First-principles data

According to PET-OMAD-S (machine-learned potential), MgAl2Te4 (space group I422, #97) (remark: without LO-TO splitting) has an ω_max(Γ) of 333 cm⁻¹.
According to GGA-PBEsol, Na2CuRhCl6 (space group R3, #146) has a C13 of 11.96 GPa, a C33 of 13.80 GPa, a C44 of 5.76 GPa, an isotropic Poisson ratio (VRH) of 0.319, a longitudinal wave velocity of the polycrystalline aggregate of 3.045 km s⁻¹ and a polycrystalline transverse sound velocity of 1.569 km s⁻¹.
At the HISS+SOC level, K2GaScO4 (space group P2/m) shows a θD^el of 571.5 K.
According to HSE06 hybrid DFT, ordered CaHf0.5Zr0.5As2 (space group P2/m, #10) (on the lattice of Ca2HfZrP4) has a wavenumber of the lowest-lying optical phonon at the Brillouin zone centre (negative if imaginary) of 90.65 cm⁻¹.
At the GGA-PBEsol level, AgYSSe (space group R3m, #160) shows a calculated band gap of 1.60 eV.
According to HSE06 hybrid DFT, Cs2ZrCl6 (space group P-3m1) has a calculated band gap of 5.05 eV. When Cs2ZrCl6 (Fm-3m) is measured, the optical gap is 4.77 eV (nanostructure, UV-visible absorption onset).
According to mBEEF, TiNbPtAl5 (space group Pmm2) (remark: doubtful: it includes the strain energy of another functional's geometry) has a formation energy from the elements of -0.59 eV atom⁻¹.
At the GGA-PBEsol level, CuAu2InSb2 (space group P-4m2, #115) shows a bulk resistivity × MFP, c direction of 17.07 10⁻¹⁶ Ω m².
According to MACE-MPA-0 (machine-learned potential), ordered Ge0.625Si0.375 (space group Pm, #6) (+3.6% biaxial strain in the (001) plane, other dimensions held) has a strain energy per atom of 30.86 meV/atom and a half-trace of the in-plane stress tensor (compression negative) of 5.590 GPa.
At the HSE06 hybrid DFT level, CaCuP (space group P63/mmc, #194) shows a cell volume per atom of 18.6 A^3/atom.
According to revPBE0, ordered W0.5Mo0.5O3 (space group R3m, #160) (at 8 GPa) has a calculated band gap of 4.12 eV.
At the PET-OMat-S+D3(BJ) (machine-learned potential) level, Cu2ZnI2Cl2 (space group Cmm2) shows a G_Hill of 12.52 GPa, a polycrystalline Young's modulus (Hill) of 33.31 GPa, a frequency of the highest optical mode at Γ in the computed cell of 262.5 cm⁻¹, a ΔE_mix vs. P-42m Cu2ZnI4 and P-42m Cu2ZnCl4 of 11.57 meV/atom, an isotropic Poisson ratio (VRH) of 0.331 and a longitudinal wave velocity of the polycrystalline aggregate of 3.195 km s⁻¹.
At the GGA-PBEsol level, BeSn2ZnTe4 (space group C2/m, #12) shows a cell volume per atom of 25.4 A^3/atom.
According to r2SCAN meta-GGA, Al3ScO6 (space group R-3) (remark: without LO-TO splitting) has an ω_max(Γ) of 810 cm⁻¹.
According to HSEsol, TiNbMo (space group Imma, #74) has a density of states within about 0.2 eV of the Fermi energy of 0.925 states/eV per atom.
According to HISS, RuPd2NiGe2 (space group P-4m2, #115) (+0.5% uniaxial strain along [001]) has a cell volume per atom of 14.1 A^3/atom.